crystal  symmetry  system  functional  result  observed
CdSnTeO6  P312  -  r²SCAN0  calculated smallest direct gap 5.115 eV  -
3R-copper indium oxide  -  +1% uniaxial strain parallel to [0001]  HSE  calculated smallest direct gap 2.559 eV  -
GeSi3  P-4m2  -  HSE  calculated smallest direct gap 1.254 eV  -
barium germanate  R-3  +0.5% biaxial strain parallel to (11-20)  HSE  calculated smallest direct gap 5.337 eV  -
K4IClBr2  I-4  +2.25% biaxial strain parallel to (001), zero out-of-plane strain  HSE  calculated smallest direct gap 4.900 eV  -
In3AsS3  Cm  +4.5% uniaxial strain along [001], other dimensions held  r²SCAN+D4  calculated smallest direct gap 0.572 eV  -
KH2I  Pmmn  -  r²SCAN  calculated smallest direct gap 4.921 eV  -
Sc2InAlN4  Cm  -  HSE  calculated smallest direct gap 2.647 eV  -
calcium peroxide  Immm  P = 5 GPa  WC  calculated smallest direct gap 2.373 eV  -
zinc-blende beryllium sulfide  F-43m  -1.5% biaxial strain parallel to (110)  HSE  calculated smallest direct gap 6.741 eV  -
SrAl2O4  C2  +0.75% biaxial strain in the (010) plane  rev-vdW-DF2  calculated smallest direct gap 4.313 eV  unstrained SrAl2O4 (P21): band gap 6.5 eV
SbS2  C2/m  -0.5% biaxial strain parallel to (001)  HSE06+D3(BJ)  calculated smallest direct gap 1.042 eV; energy relative to the unstrained cell 0.374 meV/atom; mean in-plane stress, positive in tension -0.559 GPa  -
stannite Cu2CdSiTe4  -  -  r²SCANh  calculated smallest direct gap 1.317 eV  -
CaCdZn2S4  Amm2  -1.5% uniaxial strain along [100]  HSE  calculated smallest direct gap 2.747 eV  -
Ca4SbCl5  Immm  -  BLYP  calculated smallest direct gap 1.512 eV  -
Ag2Ga2S3Te  C2  +1.5% biaxial strain parallel to (010)  revPBE0  calculated smallest direct gap 2.587 eV; energy relative to the unstrained cell 2.131 meV/atom; mean in-plane stress, positive in tension 0.925 GPa  -